| crystal | space group | system | measured | theory | remark | result |
|---|---|---|---|---|---|---|
| SrNi2B2N | I4/mmm | - | - | r2SCAN meta-GGA | - | electrical resistivity due to phonon scattering at 300 K in the direction of highest conductivity, calculated with r²SCAN 34.40 μΩ-cm |
| GeMg2Rh3 | P63/mmc, #194 | - | - | r2SCAN meta-GGA | - | crystal density 7.59 g cm⁻³; energy relative to the most stable decomposition products 163 meV atom⁻¹; cohesive energy E_c 4.43 eV per atom; density of states at the Fermi energy 0.65 per eV per atom |
| Ba3CaCl2P2 | Cm, #8 | - | - | at 0 K, r2SCAN+rVV10 | - | largest component of the clamped Pockels tensor 4.85 pm/V; n³r^S in the optimum orientation 58.3 pm/V; highest ratio of constant-strain n³r to relative permittivity along the field 3.89 pm/V |
| AcBrF2 | R-3m | - | - | HSE06 hybrid DFT | - | calculated energy band gap 6.60 eV |
| ordered AgTe0.5S1.5 | Cc, #9 | - | - | r2SCAN+rVV10 | without LO-TO splitting | highest optical phonon frequency at Γ 360 cm-1 |
| AuF2Li | R-3m, #166 | - | - | r2SCAN meta-GGA | - | Fröhlich electron–LO-phonon coupling constant α for the conduction band 1.37; large electron polaron binding energy 72.4 meV; average LO phonon energy 55 meV; electronic dielectric constant used for the polaron calculation 5.38; static dielectric constant ε_0 in the Fröhlich polaron model 8.7 |
| BCaHO3 | P21, #4 | - | - | HSE06 hybrid DFT | - | calculated E_g^dir 6.60 eV |
| SrPd2Al2 | I4/mmm | - | - | DFT (PBEsol) | - | mean atomic volume 20.0 Å³ per atom |
| ReSc3Te2Y3 | P-62m, #189 | - | - | DFT (PBE) | - | crystal density 6.23 g cm⁻³; energy relative to the most stable decomposition products -46 meV atom⁻¹; cohesive energy E_c 4.89 eV per atom; density of states at the Fermi energy 0.78 per eV per atom |
| Cl3Rb | R-3m, #166 | - | - | r2SCAN+rVV10 | without LO-TO splitting | highest optical phonon frequency at Γ 278 cm-1 |
| SSiTi | P4/nmm, #129 | - | - | r2SCAN meta-GGA | - | formation enthalpy -1.07 eV per atom |
| Rb3(CN)2Br | P-3m1 | - | - | r2SCAN meta-GGA | - | magnetization M 0.00 μB/atom |
| BaH6Si | R-3m, #166 | - | - | r2SCAN+rVV10 | - | mean atomic volume 11.0 Å³ per atom |
| potassium diiodoargentate(I) | I4/mcm, #140 | - | - | r2SCAN+rVV10 | - | mean atomic volume 33.4 Å³ per atom |
| germanium monotelluride | P41, #76 | spin-restricted | GeTe (Fm-3m): volume 27.27 Å³/atom (diffraction) | r2SCAN+rVV10 | - | mean atomic volume 26.8 Å³ per atom |
| Au4Lu | I4/m, #87 | - | - | isotropic Eliashberg theory in PBEsol | - | T_c (isotropic Migdal–Eliashberg) 0.0 K |